Simulation summary

ordered InSe0.5S0.5, P on the Se site (PSe) in a sheet, 1 in 9
functional: WC
total spin magnetic moment of the cell: 0.999 μ_B
maximum atom-resolved spin moment: 0.190 μ_B

delta-GaSe (P63mc), sheet, 3 layers
functional: DFT (LDA)
computed band gap Eg: 1.1 eV
experiment: GaSe (P63mc): band gap 3.5 eV (film, 1 layer, 77 K, scanning tunnelling spectroscopy)

ordered In0.8Ga0.2Sb (No. 160)
functional: DFT (PBE)
remark: without LO-TO splitting
maximum zone-center phonon frequency (no LO-TO splitting): 193 cm⁻¹

TaSi3C2Ge2 (No. 156)
functional: DFT (PBEsol)
mean density of states in a window of roughly ±0.2 eV centred on EF: 0.426 states/eV per atom